DFT results

Calculations on the (110) surface of beta-HgS (space group F-43m) (12.5 Å film) with DFT-r2SCAN yield an avg. NN distance rNN of 2.495 angstrom, a slab thickness d between the centres of the outermost atoms of 10.82 angstrom and a shortest nearest-neighbor distance of 2.493 angstrom. With PET-OMat-S (machine-learned potential), we obtain for SnHgN2 (space group P3m1, No. 156) a softest optical mode frequency at q = 0 (negative if unstable) of 48.28 cm⁻¹. With vdW-DF-cx, we obtain for the (010) face of Mo3W2Ta (space group Cmm2, No. 35) (9.0-Å-thick slab) a density of states within about 0.2 eV of the Fermi energy of 0.825 states/eV per atom. Calculations on the V_Mg^{0} defect (site 6 of 6) in ordered Mg3Sb0.5As1.5 (space group Cm, No. 8) (30-site supercell) with DFT-r2SCAN yield a mean radial displacement of the defect's first coordination shell (positive outward) of 0.061 angstrom and a greatest distance moved by any host atom of 0.491 angstrom. With DFT-PBE, we obtain for Li2FeNi3O8 (space group R-3m) (remark: doubtful) a volume per atom of 10 Å3/atom. With EAM (force field), we obtain for Ni2Mo2Fe (space group C2/m, No. 12) (remark: not the ground state) a volume per atom of 13 Å3/atom. With PET-OMat-S (machine-learned potential), we obtain for the (11-20) face of HfTiCN (space group R3m, No. 160) (9.4-Å-thick slab) a surface energy per unit area of 2.9 J/m2. With HSE06@PBE, we obtain for the (11-20) face of Mg3SSeTe (space group P3m1, No. 156) (4.2-Å-thick slab) an electron affinity χ of 2.9 eV. As measured, SbAs (R-3m) has a volume of 25.35 Å³/atom (diffraction). With CHGNet 0.3.0 (machine-learned potential), we obtain for antimony arsenide (SbAs) (space group R3m, No. 160) a volume per atom of 29 Å3/atom. As measured, bulk In2O3 (cubic, Ia-3) has a band gap of 2.8 eV (direct). With revPBE+D3(BJ), we obtain for the (0001) face of rhombohedral indium oxide (9.7-Å-thick slab) a theoretical minimum direct energy gap of 1.523 eV. With PET-OMat-S (machine-learned potential), we obtain for NiFeYSi2 (space group I-4m2, No. 119) an elastic stiffness coefficient c44 of 104.0 GPa, a Hill-averaged Poisson ratio of 0.234, a polycrystalline longitudinal sound velocity of 6.712 km/s, a S-wave velocity of the polycrystalline material of 3.955 km/s and a Debye temperature from elastic wave velocities of 531.5 K. With DFT-PBEsol, we obtain for the (110) face of AlCoMnSi (space group F-43m, No. 216) (7.9-Å-thick slab) (remark: doubtful) an electron work function of 4.9 eV. With DFT-r2SCAN, we obtain for a two-dimensional crystal of MoV2O8 a hole effective mass mh* harmonically averaged over directions of 5.698 m0. With DFT-PBE, we obtain for a film with its surfaces parallel to the (110) planes of GaLi2PTe (roughly 10 angstroms thick, using the ordered phase's crystallographic axes, outermost lithium atoms replaced by copper) an avg. NN distance rNN of 2.479 angstrom, a thickness d from the bottommost to the topmost atom of 7.991 angstrom and a nearest-neighbour distance from a substitution site to the rest of the slab of 2.303 angstrom. Calculations on a neutral O vacancy (site 3 of 3) in Li3CrO4 (space group Pmn21) (32-atom cell, from the pure elements) with DFT-PBEsol yield an E_form of 4.7 eV. Calculations on B substituting for Ge (site 9 of 15) in SnGe15 (space group Cm) (1 in 30) with RPBE (remark: doubtful: it includes the strain energy of another functional's geometry) yield a substitution energy E_sub of 1.0 eV. Calculations on the (11-20) face of ordered Ge0.25Si0.75 (space group R3m, No. 160) (H-capped slab of thickness 11.6 Å) with HSE06@PBE yield an ionization potential (IP) of 4.9 eV. In the lab, bulk Ga0.25Al0.75As (alloy, F-43m) shows a smallest direct gap of 2.42 eV (300 K, Schottky barrier photoresponse). With DFT (LDA), we obtain for the (11-20) face of ordered Ga0.25Al0.75As (space group R3m, No. 160) (8.0-Å-thick slab) a theoretical minimum direct energy gap of 1.403 eV. With DFT-r2SCAN, we obtain for HInO2 (space group Pmn21, No. 31) a formation energy of -1.6 eV per atom. Calculations on a two-dimensional crystal of W3Se4S2 with DFT-PBE yield an electron affinity χ of 3.6 eV. Experiment gives AlN (P63mc) an ionisation energy of 9.5 eV (air-exposed epitaxial film, unchanged after sputter and anneal, synchrotron ARUPS). Calculations on a two-dimensional crystal of aluminum nitride (AlN) (space group P-6m2, No. 187) (4L) with DFT-PBE (remark: doubtful) yield an ionization potential (IP) of 5.5 eV. With DFT-PBEsol, we obtain for the Ta_Ti^{0} defect in TaTiC2 (space group R-3m, No. 166) (28-site supercell) a density of states within about 0.4 eV of the Fermi energy of 0.294 states/eV per atom. Calculations on Ta2FeMnO8 (space group Cm, No. 8) with PET-OMat-S (machine-learned potential) yield a bulk modulus B of 159 GPa. With DFT-r2SCAN, we obtain for In2CO (space group R3m) a density of states within about 0.4 eV of the Fermi energy of 0.160 states/eV per atom.